Ag4CuGaAs (space group P4/mmm)
functional: r2SCAN+SOC
energy of formation: 0.12 eV per atom

bismuth selenoiodide (space group C2/m)
functional: r2SCAN+D3(BJ)
mean distance from the Se site to its 3 nearest neighbours: 2.808 Å

As4SOSe4 (space group Cm)
functional: r2SCAN+D3(BJ)
calculated band gap: 0.98 eV

CsNaCdS2 (space group I-4m2)
functional: BLYP
hole mass (harmonic mean over directions): 0.982 m_e

BaSeBr (space group Immm)
functional: PET-OMAD-S+D3(BJ) (machine-learned potential)
lowest optical phonon at the zone centre (negative if imaginary): 40.30 cm⁻¹

La2NiP2 (space group I4/mmm), (100) biaxial strain, ε = +1.5%
functional: DFT (r2SCAN)
density of states within about 0.2 eV of the Fermi level: 0.262 states/eV per atom
energy relative to the unstrained cell: 4.376 meV/atom
mean in-plane stress, positive in tension: 1.855 GPa

MgMnGe (space group P4/nmm)
functional: hybrid DFT (HSE06)
volume: 18.8 Å³ per atom
measured: volume 17.21 Å³/atom (diffraction)

TiZn2Si (space group P4/mmm)
functional: DFT (r2SCAN)
lattice constant a: 3.760 Å
lattice constant c: 3.965 Å
density: 6.122 g/cm³
mean distance to the nearest neighbour: 2.659 Å

Ta3W2Co (space group P4/mmm)
functional: SevenNet-l3i5 (machine-learned potential)
elastic constant C44: 60.25 GPa
Poisson's ratio (Hill average): 0.400
longitudinal speed of sound in a polycrystal: 4.372 km/s
transverse speed of sound in a polycrystal: 1.785 km/s
elastic Debye temperature: 238.1 K

SnPtS2TeSe (space group C2/m), uniaxially strained by -1.2% along [010]
functional: r2SCAN+D3(BJ)
longest distance from S to its first shell of neighbours: 2.610 Å
mean transverse strain: 0.535 %

Hf3Si (space group I4/mmm)
functional: SevenNet-0 (machine-learned potential)
volume: 19.7 Å³ per atom

NiPt2Au9 (space group C2/m), (001) biaxial strain, ε = +1.5%
functional: DFT-PBEsol
density of states within about 0.4 eV of the Fermi level: 0.551 states/eV per atom
energy relative to the unstrained cell: 4.537 meV/atom
mean in-plane stress, positive in tension: 2.876 GPa

TiTa2Sb (space group P42/mmc), with the lattice vectors of TiV2Sb
functional: hybrid DFT (HSE06)
density of states within about 0.2 eV of the Fermi level: 0.606 states/eV per atom

ZrMoN (space group P4/nmm)
functional: hybrid DFT (HSE06)
energy of formation: -1.22 eV per atom

BaHfAs2O8 (space group P-3)
functional: hybrid DFT (HSE06)
calculated smallest direct gap: 6.173 eV
hole mass (harmonic mean over directions): 1.946 m_e

Y2InN (space group R-3m)
functional: DFT-PBEsol
elastic constant C13: 50.29 GPa
elastic constant C33: 166.4 GPa
elastic constant C44: 49.22 GPa
Drude plasma energy (mean over directions): 3.975 eV
Drude plasma energy (in the basal plane): 4.512 eV
Drude plasma energy (along c): 2.582 eV

silicon (space group Ia-3)
functional: DFT-PBEsol
remark: doubtful: the k-mesh, or the interpolation on it, may be too coarse
mean Grüneisen parameter at 300 K: 0.008
measured: Si (Fd-3m): Grüneisen parameter 0.45 (298 K)

Y3NO3 (space group R-3m)
functional: HISS
calculated smallest direct gap: 3.892 eV

SrRhCl6 (space group R-3m)
functional: DFT (r2SCAN)
remark: doubtful: it relaxed to a cell whose proportions differ from the given one's by over 8%; without LO-TO splitting
top optical phonon: 353 cm⁻¹

Ca4TeSBr2 (space group P2/m)
functional: r2SCAN+D3(BJ)-ATM+SOC
volume: 26.7 Å³ per atom

Na2PdClBr3 (space group Amm2)
functional: DFT (r2SCAN)
density: 3.748 g/cm³
mean distance to the nearest neighbour: 2.555 Å
lattice constant a: 3.846 Å
lattice constant b: 9.310 Å
lattice constant c: 10.58 Å
mean distance from the Na site to its 8 nearest neighbours: 3.153 Å

CsPb2F5 (space group I4/mmm), -1.6% uniaxial strain along [100]
functional: PET-MAD-S 1.6+D3(BJ) (machine-learned potential)
energy relative to the unstrained cell: 1.154 meV/atom
uniaxial stress, positive in tension: -1.178 GPa

ordered Rb2Se0.5Te0.5 (space group R-3m), -3.6% equibiaxial strain in (11-20), other strain components zero
functional: DFT (r2SCAN)
mean distance to the nearest neighbour: 3.419 Å
shortest distance from Se to its first shell of neighbours: 3.364 Å
longest distance from Se to its first shell of neighbours: 3.499 Å

Mn2CoSn (space group F-43m), uniaxially strained by -1.2% along [111]
functional: optB88-vdW
net moment: 1.84 μB per atom
measured: unstrained Mn2CoSn (F-43m): saturation moment per atom 0.745 μB (polycrystal, 5 K, SQUID)